DFT results

- AgZn4In (F-43m), neutral In-on-Zn antisite, 24-atom cell: r2SCAN+SOC (remark: doubtful) average DOS within approximately ±0.4 eV of the Fermi level 0.321 states/eV per atom
- purple plague (AuAl₂) (Fm3̄m), Hg_Al defect, 1/16 substitution: r2SCAN-L average DOS within approximately ±0.4 eV of the Fermi level 0.301 states/eV per atom
- zirconium ditelluride (P6₃mc), Y_Zr defect, 25% Y-doped: HISS+SOC average DOS within approximately ±0.4 eV of the Fermi level 0.212 states/eV per atom
- La2NiGa10 (I4/mmm): HSE03 average DOS within approximately ±0.4 eV of the Fermi level 0.198 states/eV per atom
- germanium monosulfide (Amm2), Hᵢ⁰ defect, calculated in a cell of 24 atoms: r2SCAN-L average DOS within approximately ±0.4 eV of the Fermi level 0.150 states/eV per atom
- Ag3PtAlGa (Pm): GGA-PBEsol average DOS within approximately ±0.4 eV of the Fermi level 0.275 states/eV per atom, energy of mixing ΔE_mix (reference states: Ag₄AlGa and Pt₄AlGa, both in space group Pmc21) -45.48 meV/atom
- Ra₂ScWO₆ (Fm3̄m): HSE average DOS within approximately ±0.4 eV of the Fermi level 0.249 states/eV per atom
- TaPt2SSe5 (Cm), neutral Ta vacancy, 36-atom cell: r2SCAN+D3(BJ) average DOS within approximately ±0.4 eV of the Fermi level 0.194 states/eV per atom
- L10 AuCu (P4/mmm), Be substituting for Cu, 1 in 16: HSE12s average DOS within approximately ±0.4 eV of the Fermi level 0.238 states/eV per atom
- In3Ga3PSb5 (Pmm2), neutral Ga-on-Sb antisite (site 2 of 3), 24-atom cell: rev-vdW-DF2 average DOS within approximately ±0.4 eV of the Fermi level 0.270 states/eV per atom
- Mg₂YAg (F4̄3m), v_Ag⁰ defect, calculated in a cell of 32 atoms: GGA-PBEsol average DOS within approximately ±0.4 eV of the Fermi level 0.593 states/eV per atom
- CoNi₂InSb (P6̄m2): r²SCAN (remark: doubtful: a missing or small moment may come from starting with too little spin, or none) average DOS within approximately ±0.4 eV of the Fermi level 0.780 states/eV per atom
- Hf7C2N5 (I4/mmm), Ti substituting for Hf (site 3 of 4), 14.3% Ti: r2SCAN+SOC average DOS within approximately ±0.4 eV of the Fermi level 0.256 states/eV per atom
- Ti4V3C2N5 (P-1), neutral Ti vacancy (site 1 of 2), 28-atom cell: r2SCAN+D3(BJ) average DOS within approximately ±0.4 eV of the Fermi level 0.398 states/eV per atom
- Ir₇Cu (Fm3̄m): vdW-DF-cx average DOS within approximately ±0.4 eV of the Fermi level 1.209 states/eV per atom
- Mg₃Y₃PdGa₂ (P31m), v_Y⁰ defect, calculated in a cell of 27 atoms: GGA-PBEsol average DOS within approximately ±0.4 eV of the Fermi level 0.773 states/eV per atom
- Mn₆FeCo₅ (Immm): HISS average DOS within approximately ±0.4 eV of the Fermi level 0.499 states/eV per atom, spin polarisation of the electronic states near the Fermi level -66.46 %, maximum spin magnetic moment on a single atom 3.663 μB
- NbMoAlC (P63mc), Ti substituting for Mo, 1 in 8: HSE average DOS within approximately ±0.4 eV of the Fermi level 0.316 states/eV per atom
- Cd₇SnS₂Se₆ (Cm), v_Se⁰ defect (site 6 of 6), calculated in a cell of 32 atoms: GGA-PBEsol (remark: doubtful: it relaxed to a cell whose proportions differ from the given one's by over 8%) average DOS within approximately ±0.4 eV of the Fermi level 0.141 states/eV per atom
- Cu2Sb2S5, Cd substituting for Sb in a sheet, 1 in 8: HISS+SOC (remark: doubtful: the cells may differ in a second way, such as a distortion that only some of them made, so their differences needn't come from the stated change) average DOS within approximately ±0.4 eV of the Fermi level 0.312 states/eV per atom
- Sc₈As₃Se₄ (C2/m): HSE12s average DOS within approximately ±0.4 eV of the Fermi level 0.370 states/eV per atom
- MgLaAg (P6̄2m): HSE12 average DOS within approximately ±0.4 eV of the Fermi level 0.694 states/eV per atom
- CaLaSe₂ (P4/mmm): GGA-PBEsol average DOS within approximately ±0.4 eV of the Fermi level 0.357 states/eV per atom
- CaPt₃Al₂ (P6/mmm): optB88-vdW average DOS within approximately ±0.4 eV of the Fermi level 0.299 states/eV per atom
- AgGa4Al3 (P-1): r²SCAN average DOS within approximately ±0.4 eV of the Fermi level 0.374 states/eV per atom
- Sr₂AgGeSi₂ (Fmmm), Ga_Si defect, 1/8 substitution: r²SCAN average DOS within approximately ±0.4 eV of the Fermi level 0.244 states/eV per atom
- Fe₄Co₃NiB₄ (Amm2), v_B⁰ defect, calculated in a cell of 36 atoms: r2SCAN+rVV10 average DOS within approximately ±0.4 eV of the Fermi level 0.564 states/eV per atom, spin polarisation of the electronic states near the Fermi level -50.45 %, total spin moment m_s of the cell 42.83 μB, maximum spin magnetic moment on a single atom 2.745 μB
- Fe₃Ge (Pm3̄m): DFT-LDA average DOS within approximately ±0.4 eV of the Fermi level 0.934 states/eV per atom, spin polarisation of the electronic states near the Fermi level -52.39 %, maximum spin magnetic moment on a single atom 2.230 μB [experiment: ordered moment = 2.2 μB (for Fe, magnetization and Mossbauer spectroscopy)]
- NaZr₂AsTe₂ (R3̄m), Ta_Zr defect, 1/8 substitution: HSE average DOS within approximately ±0.4 eV of the Fermi level 0.213 states/eV per atom
- YPd2Ga (Pnma): optPBE-vdW average DOS within approximately ±0.4 eV of the Fermi level 0.514 states/eV per atom
- Ti2AgAl3 (P3m1), neutral Al-on-Ag antisite, 24-atom cell: LAK average DOS within approximately ±0.4 eV of the Fermi level 0.583 states/eV per atom
- Ti₂InN (R3m), O_N defect, 1/7 substitution: r²SCAN (remark: doubtful: the average over energy may be far from the value at the Fermi level itself, and can even change the other way) average DOS within approximately ±0.4 eV of the Fermi level 0.505 states/eV per atom